NaTaF6 (Fm-3m): theory against experiment

### Bulk modulus
| source | value | notes |
|---|---|---|
| DFT (r2SCAN) | 26 GPa | calculated |
| PET-MAD-S 1.6 (machine-learned potential) | 25.94 GPa | calculated |
| DFT (PBE) | 21 GPa | calculated |
| DFT (PBEsol) | 24.15 GPa | calculated |
| DFT-LDA | 33.17 GPa | calculated |
| hybrid DFT (HSE06) | 24.15 GPa | calculated |
| PBEsol+D3(BJ)-ATM | 25.2 GPa | calculated |
| expt. | 14.47 GPa | high-pressure powder diffraction |

### Lattice constant a
| source | value | notes |
|---|---|---|
| DFT (r2SCAN) | 8.353 Å | calculated |
| hybrid DFT (HSE06) | 8.411 Å | calculated |
| expt. | 8.28 Å | powder X-ray diffraction |